Within PBEsol, YLuO3 in P3m1 is found to have an ε(0) of 19.0.
C5 Nb3 Ta2 in C2/m was studied in MACE-MPA-0 (machine-learned potential), where its min. optical phonon freq. at Γ (imag. as negative) equals 106.1 cm⁻¹.
Within PBE, zincblende AlSb (+2% biaxial strain in the (001) plane) is found to have a hole effective mass mh* harmonically averaged over directions of 0.144 m0, a strain energy Es of 5.694 meV/atom and an average in-plane stress (tensile positive) of 1.475 GPa. In experiments on unstrained AlSb (F-43m), the hole mass is 0.4 m_e (mean value).
Lu1 S1 in P6_3/mmc was studied in PBEsol, where its cell volume per atom equals 19.2 Å³ per atom. As measured, Lu1 S1 (Fm-3m) has a volume of 19.21 Å³/atom (diffraction).
Within PBE, Mn3 Ru4 in R3 (at 10 GPa) is found to have a net magnetic moment μ of 0.52 μB/atom.
Within LDA, defect chalcopyrite CdGa2Se4 (+2% biaxial strain in the (110) plane, other dimensions held) is found to have a calculated bandgap energy of 1.13 eV. Measurements on unstrained CdGa2Se4 (I-4) find a band gap of 2.43 eV (single crystal, photoelectric measurements).
Within MACE-MPA-0 (machine-learned potential), Ba2 Li2 Mg2 O5 in P-3m1 is found to have an elastic constant C44 of 63.92 GPa.
Within PET-OMAD-S (machine-learned potential), S1 Se1 Sn4 Te2 in P2/m (+1.5% biaxial strain in the (001) plane) is found to have a cell volume per atom of 28.2 Å³ per atom.
gamma-Ta5Si3 was studied in LAK, where its DOS within ~0.4 eV of EF equals 0.536 states/eV per atom.
Within PBE+D3(BJ), Mo4S3Se5 in Pm (-1% uniaxial strain along [100]) is found to have a hole effective mass mh* harmonically averaged over directions of 0.898 m0, a strain energy Es of 1.199 meV/atom and a σ (uniaxial, tension positive) of -1.930 GPa.
Within r2SCAN+rVV10, NbMoN2 in Imm2 (+3% biaxial strain in the (001) plane, other dimensions held) is found to have a DOS within ~0.2 eV of EF of 0.382 states/eV per atom.
Ge1 Pd3 Ru3 Si2 in P-6 was studied in PBE (remark: doubtful: it includes the strain energy of another functional's geometry), where its formation energy equals -0.32 eV/atom.
Within SCAN, Ni3Co4 in I4/mmm is found to have a net magnetic moment μ of 1.34 μB/atom.
Mg1 S2 Sn1 in P4mm (at 2 GPa) was studied in rev-vdW-DF2, where its unit cell dimension a equals 4.862 Å, its lattice parameter c equals 3.853 Å, its mass density equals 3.777 g/cc, its mean nearest-neighbor separation equals 2.540 Å, its shortest Mg–X distance (X in the first shell) equals 2.459 Å and its distance from Mg to its farthest first-shell neighbor equals 2.459 Å.
tetragonal perovskite BaTiO3 was studied in PBEsol, where its mass density equals 6.045 g/cc, its mean nearest-neighbor separation equals 2.089 Å, its unit cell dimension a equals 3.967 Å, its lattice parameter c equals 4.070 Å and its shortest Ti nearest-neighbor distance equals 1.839 Å. As measured, it has a density of 6 g/cm³ (300 K) and a = 3.992, c = 4.036 Å (tetragonal perovskite, 298 K).
cubic WO3 was studied in AM05, where its Hill shear modulus equals 130.7 GPa, its Young's modulus (Voigt–Reuss–Hill average) equals 332.8 GPa, its total-energy difference E − E_P4/nmm equals 23.08 meV/atom, its polycrystalline Poisson's ratio ν (Hill average) equals 0.273 and its polycrystalline P-wave velocity equals 7.766 km s⁻¹.
Al4 Mg1 O8 Zn1 in F-43m (-2% uniaxial strain along [001]) was studied in PBE, where its mass density equals 3.986 g/cc, its mean nearest-neighbor separation equals 1.922 Å, its shortest Mg–X distance (X in the first shell) equals 1.958 Å, its distance from Mg to its farthest first-shell neighbor equals 1.958 Å and its mean transverse normal strain equals 0.722 %.
Hf2Ti2CN3 in R3m (+2% biaxial strain in the (0001) plane, other dimensions held) was studied in PBE, where its mean nearest-neighbor separation equals 2.228 Å, its shortest C–X distance (X in the first shell) equals 2.199 Å and its distance from C to its farthest first-shell neighbor equals 2.280 Å.
Within PBE, As3 Ga1 In2 in Imm2 is found to have a cell volume per atom of 27.6 Å³ per atom.
Within PBE, InAlN2 in P3m1 is found to have a calculated bandgap energy of 0.73 eV. As measured, Al0.5In0.5N (alloy, wurtzite, P63mc) has an optical gap of 2.56 eV (film, sputtered on sapphire, degenerate n-type 10^20-10^21 cm-3, Burstein-Moss shifted).
Al1 In5 Sb6 in P-4m2 (at 6 GPa) was studied in PET-MAD-S 1.6 (machine-learned potential), where its cell volume per atom equals 30.5 Å³ per atom.
Within mBJ, GaAl2B2As5 in Imm2 (-2% uniaxial strain along [100]) is found to have a hole effective mass mh* harmonically averaged over directions of 0.291 m0.
Within MACE-MPA-0 (machine-learned potential), Cu3 Ir1 Zr4 in P4/mmm is found to have a bulk modulus B0 of 119 GPa.
Within PBEsol+D3(BJ), a two-dimensional (2D) nanosheet of Ge1 S1 (+0.5% biaxial strain in its plane) (remark: doubtful: it relaxed to a cell whose proportions differ from the given one's by over 8%) is found to have a strain energy Es of 0.464 meV/atom and a mean normal membrane stress (tension positive) of 0.436 N/m.